{"formula": "α-strontium", "xc": "PBEsol", "density [g/cm³]": 2.802, "mean distance to the nearest neighbour [Å]": 4.188, "lattice constant a [Å]": 5.922, "mean distance from the Sr site to its 12 nearest neighbours [Å]": 4.188, "experimental value": "density 2.5 g/cm³ (printed as specific gravity), a = 6.075 Å (fcc)"}
{"formula": "zinc-blende ZnSe", "case": "-0.8% uniaxial strain along [001]", "xc": "PBEsol", "density [g/cm³]": 5.384, "mean distance to the nearest neighbour [Å]": 2.436, "shortest distance from Zn to its first shell of neighbours [Å]": 2.436, "longest distance from Zn to its first shell of neighbours [Å]": 2.436, "mean transverse strain [%]": 0.304, "experimental value": "unstrained ZnSe (F-43m): density 5.27 g/cm³ (Irtran 4)"}
{"formula": "Al2 P1 Sb1", "sg": "R3̄m", "xc": "PBEsol", "density [g/cm³]": 4.449, "mean distance to the nearest neighbour [Å]": 2.611, "lattice constant a [Å]": 3.669, "lattice constant c [Å]": 19.85, "mean distance from the Al site to its 6 nearest neighbours [Å]": 2.697}
{"formula": "α-zirconium", "sg": "P6₃/mmc", "xc": "PBEsol", "density [g/cm³]": 6.743, "mean distance to the nearest neighbour [Å]": 3.153, "lattice constant a [Å]": 3.182, "lattice constant c [Å]": 5.125, "mean distance from the Zr site to its 12 nearest neighbours [Å]": 3.167, "experimental value": "density 6.52 g/cm³ (hexagonal, single crystal, 298 K), a = 3.231, c = 5.148 Å (α (hexagonal), 293 K)"}
{"formula": "Mo1 Si1 W1", "sg": "R3m", "xc": "PBEsol", "density [g/cm³]": 11.53, "mean distance to the nearest neighbour [Å]": 2.656, "lattice constant a [Å]": 2.813, "lattice constant c [Å]": 19.40, "mean distance from the Si site to its 6 nearest neighbours [Å]": 2.660}
{"formula": "β-nickel monoaluminide", "xc": "PBEsol", "density [g/cm³]": 6.062, "mean distance to the nearest neighbour [Å]": 2.479, "lattice constant a [Å]": 2.863, "mean distance from the Ni site to its 12 nearest neighbours [Å]": 2.607, "experimental value": "density 5.86 g/cm³, a = 2.887 Å (B2 (CsCl type), stoichiometric)"}
{"formula": "Al1 In1 Se2", "sg": "I4/mcm", "xc": "PBEsol", "density [g/cm³]": 5.222, "mean distance to the nearest neighbour [Å]": 2.770, "lattice constant a [Å]": 7.611, "lattice constant c [Å]": 6.582, "mean distance from the Al site to its 10 nearest neighbours [Å]": 3.235}
{"formula": "Mo2 Ta1", "sg": "I4/mmm", "xc": "PBEsol", "density [g/cm³]": 12.88, "mean distance to the nearest neighbour [Å]": 2.731, "lattice constant a [Å]": 3.170, "lattice constant c [Å]": 9.568, "mean distance from the Mo site to its 12 nearest neighbours [Å]": 2.882}
{"formula": "Ag2 Ga1 In1", "sg": "P4/mmm", "xc": "r2SCAN", "density [g/cm³]": 8.841, "mean distance to the nearest neighbour [Å]": 2.958, "lattice constant a [Å]": 4.183, "lattice constant c [Å]": 4.297, "mean distance from the Ga site to its 12 nearest neighbours [Å]": 2.985}
{"formula": "hexagonal close-packed elemental silver", "xc": "PBEsol", "density [g/cm³]": 10.76, "mean distance to the nearest neighbour [Å]": 2.852, "lattice constant a [Å]": 2.852, "lattice constant c [Å]": 4.726, "mean distance from the Ag site to its 12 nearest neighbours [Å]": 2.866, "experimental value": "a = 2.93, c = 4.79 Å (diffraction); Ag (cubic close-packed, Fm-3m): density 10.5 g/cm³"}
{"formula": "Ga1 N2 Sc1", "sg": "R3m", "xc": "PBEsol", "density [g/cm³]": 4.618, "mean distance to the nearest neighbour [Å]": 1.988, "lattice constant a [Å]": 3.305, "lattice constant c [Å]": 16.27, "mean distance from the Ga site to its 4 nearest neighbours [Å]": 1.993}
{"formula": "LiLuO2", "sg": "I41/amd", "xc": "r2SCAN", "density [g/cm³]": 7.489, "mean distance to the nearest neighbour [Å]": 2.196, "lattice constant a [Å]": 4.366, "lattice constant c [Å]": 9.951, "mean distance from the Lu site to its 6 nearest neighbours [Å]": 2.214, "experimental value": "a = 4.37, c = 9.995 Å (α-RELiO2 (α-FeLiO2 type))"}